1. Pb3C2Ge (P3m1): PET-OMat-S (machine-learned potential) ΔH_f 1.15 eV/atom
2. Sn3PtS7Se (No. 160): PBEsol Debye temperature from elastic constants 268.5 K
3. ScCu2GaO4 (scandium copper gallium oxide) (No. 164): PBEsol electron band mass 0.47 m0
4. ZrPtSb2Cl2 (No. 10): PBE cell volume per atom 26.2 Å3/atom
5. Mg3CdZn2O6 (magnesium cadmium zinc oxide) (No. 8), biaxial ε_∥ = +2.4%, (001) plane: PBEsol longest Mg bond length in the first coordination shell 2.031 Å, relative change in the (001) interplanar spacing -3.218 %
6. Li3N (lithium nitride) (No. 191), biaxial ε_∥ = -0.5%, (0001) plane: PET-OMAD-S+D3(BJ) (machine-learned potential) E(ε) − E(0) 0.279 meV per atom, direction-averaged in-plane stress σ_ip (positive for tension) -0.904 GPa
7. TiCo2Al intermetallic (No. 123): PBE ΔH_f -0.53 eV/atom [measured: TiCo2Al (Fm-3m): formation enthalpy = -220 kJ/mol, or -0.57 eV/atom (powder, 298 K, high-temperature direct synthesis calorimetry)]
8. Sn2Si3Ge5 (No. 160), uniaxial [0001] strain of +1.5%: GFN1-xTB (tight binding) cell volume per atom 25.1 Å3/atom